DFT-PBEsol gives double perovskite LiLa2NbO6 (under uniaxial strain of -0.5% in the [001] direction) a cell volume per atom of 12.6 Å³/atom.
DFT-HSE06 gives Cr1 Mg3 N4 (space group C2/m) a cell volume per atom of 11.5 Å³/atom.
EAM (force field) gives Co3 Zr1 (space group Pm-3m) a cell volume per atom of 13.4 Å³/atom.
HSE06+D3(BJ) gives C5H5BrClN (space group Pca21) (external pressure of 2 GPa) (remark: doubtful: the cell isn't fully relaxed) a cell volume per atom of 11.1 Å³/atom. Experiment gives C5H5BrClN (Pca21) at ambient pressure a volume of 12.89 Å³/atom (297 K, diffraction).